DFT results

As measured, Sn2Pd (I41/acd) has a volume of 21.37 Å³/atom (diffraction).
Task: estimate the r2SCAN result for Sn2Pd [Fm-3m].
Answer: average volume per atom 22.8 Å3/atom

Q: What does r2SCAN give for RbCu6Sb2 [R-3m]?
A: The average volume per atom is 21.4 Å3/atom.

Q: What does r²SCAN+rVV10 give for Na4Th3Te8 [R-3m]?
A: The average volume per atom is 34.5 Å3/atom.

Task: estimate the r2SCAN result for Ni2CeGe2 [I4/mmm].
Answer: average volume per atom 16.7 Å3/atom

Task: estimate the r2SCAN result for diaspore-type ScO2H.
Answer: average volume per atom 9.9 Å3/atom

Task: estimate the r2SCAN result for EuCa2Na2 [P-3m1].
Answer: average volume per atom 41.8 Å3/atom

Q: What does r2SCAN give for PbThLaSb [R3m]?
A: The average volume per atom is 34.6 Å3/atom.

As measured, CuAgO2 (R-3m) has a volume of 12.39 Å³/atom (diffraction).
Task: estimate the r²SCAN+rVV10 result for CuAgO2 [C2/m].
Answer: average volume per atom 11.6 Å3/atom